First-principles data

When zincblende zinc(II) selenide (F4̄3m, #216) ((111)-plane biaxial strain: +2%) is calculated with rSCAN, the volume is 23.2 Å³ per atom. Experimentally, unstrained ZnSe (F-43m) has a volume of 22.55 Å³/atom (diffraction).